Calculated properties

Q: What does r2SCAN give for cubic AlP?
A: The volume per atom is 21 Å3/atom.

Q: What does rev-vdW-DF2 give for H2Mg2O3 in P-3m1, #164?
A: The volume per atom is 9 Å3/atom.

Task: estimate the PET-MAD-S 1.6 (machine-learned potential) result for MgZrSb2 in R-3m.
Answer: volume per atom 26 Å3/atom

Q: What does SevenNet-l3i5 (machine-learned potential) give for Sc3InAlN5 in I4mm?
A: The volume per atom is 11 Å3/atom.

Task: estimate the PBE result for CrWMoO9 in P2/m.
Answer: volume per atom 15 Å3/atom

Q: What does MACE-MPA-0 (machine-learned potential) give for HfNiSn half-Heusler?
A: The volume per atom is 19 Å3/atom.
Experimentally, it has a volume of 18.77 Å³/atom (diffraction).

Task: estimate the EAM (force field) result for PtCuAl4 intermetallic in P4/mmm, #123.
Answer: volume per atom 17 Å3/atom

Q: What does MACE-MPA-0 (machine-learned potential) give for Mg3ZnS4 (magnesium zinc sulfide) in P4/mmm, #123?
A: The volume per atom is 17 Å3/atom.

Task: estimate the PET-OMAD-S (machine-learned potential) result for GeScSiV in Pmc21, #26.
Answer: volume per atom 16 Å3/atom

Task: estimate the LDA result for CoNiSi4 in C2/m.
Answer: volume per atom 12 Å3/atom

Task: estimate the PBEsol result for Mg3ZnSe4 (magnesium zinc selenide) in Pm-3m, #221.
Answer: volume per atom 20 Å3/atom

Q: What does PBEsol give for OS2W in P4/mmm, #123?
A: The volume per atom is 21 Å3/atom.